Simulation summary

compound & symmetry & system & functional & average volume per atom [A^3/atom] & expt. \\
\hline
NdAsSe & Pnma & - & r²SCAN+rVV10 & 24.1 & - \\
K3NaBe2F8 & P-3m1 & - & r²SCAN & 13.7 & - \\
LiAlTiO4 & Imma & - & HSEsol & 9.5 & - \\
orthorhombic I1 N1 O1 W1 & Pnma, #62 & - & r²SCAN+rVV10 & 20.4 & - \\
rhombohedral Cu1 K1 Sb2 Te4 & R3m, #160 & - & r²SCANh & 32.0 & - \\
orthorhombic Ba1 In1 P1 & Pnma, #62 & - & r²SCAN & 30.4 & - \\
monoclinic Al1 As4 Ga1 Ge1 Hg1 & Pc, #7 & - & r²SCAN & 24.0 & - \\
Na3GaF6 & Ia-3 & - & HSE & 13.3 & - \\
cubic Ag1 N1 Ti3 & Pm$\bar{3}$m, #221 & - & r²SCAN & 14.1 & - \\
TlInGaPb3 & P4/nmm & - & r²SCAN & 28.2 & - \\
hexagonal ReSi$_2$ (rhenium disilicide) & P6$_2$22, #180 & spin polarisation off & r²SCAN & 13.1 & ReSi2 (I4/mmm): volume 12.58 Å³/atom (diffraction) \\
Na5Pr4Ge4O16F & I-4 & - & r²SCAN & 14.0 & - \\